rhombohedral LiOsBi$_{2}$O$_{6}$ (R3, #146) was studied in HSE06 hybrid DFT, where its largest on-site spin moment equals 2.142 μ_B.
Li2NiBr5 (Cm) (+0.8% biaxial strain in the (010) plane) was studied in DFT (PBEsol), where its largest on-site spin moment equals 0.293 μ_B, its E(ε) − E(0) equals 0.191 meV/atom and its half-trace of the in-plane stress tensor (compression negative) equals 0.174 GPa.
NaCuMnSe2 (Cm) (+1.6% biaxial strain in the (001) plane) was studied in DFT (PBEsol), where its largest on-site spin moment equals 3.850 μ_B, its E(ε) − E(0) equals 2.985 meV/atom and its half-trace of the in-plane stress tensor (compression negative) equals 1.525 GPa.
Within DFT (PBEsol), CrRh2S4 (Fd-3m) is found to have a largest on-site spin moment of 2.582 μ_B.
Within DFT (PBEsol), tetragonal Ce$_{2}$CuRh$_{5}$B$_{2}$ (I4/mmm, #139) is found to have a largest on-site spin moment of 0.222 μ_B.
BaSrZrMnO6 (F-43m) (spins parallel) was studied in r2SCAN meta-GGA, where its largest on-site spin moment equals 2.491 μ_B.
tetragonal Ba$_{2}$MnZn$_{2}$As$_{2}$O$_{2}$ (I4/mmm, #139) (AFM stacking of FM (101) layers) was studied in HSE06 hybrid DFT, where its largest on-site spin moment equals 4.449 μ_B.
Within r2SCAN meta-GGA, monoclinic MnSbS$_{2}$Br (C2/m, #12) is found to have a largest on-site spin moment of 4.483 μ_B.
Within mBEEF, orthorhombic SrNiO$_{2}$ (Cmcm, #63) is found to have a largest on-site spin moment of 1.572 μ_B.
orthorhombic Co$_{2}$Ir$_{3}$Al$_{4}$ (Pmmm, #47) (spiral magnetic structure, 120° turn angle) was studied in AM05, where its largest on-site spin moment equals 1.739 μ_B.
Tl2LiMnH6 (P-3m1) (at 6 GPa) was studied in HSE12s, where its largest on-site spin moment equals 1.748 μ_B.
2H-CuCrO$_{2}$ (spiral magnetic structure, 90° turn angle) was studied in HSE06 hybrid DFT, where its largest on-site spin moment equals 2.896 μ_B. As measured, CuCrO2 (R-3m) has an ordered moment of 2.8 μB (for Cr, give or take 0.2, the largest moment of an elliptical helix, at 5 K, by neutron diffraction, on a single crystal).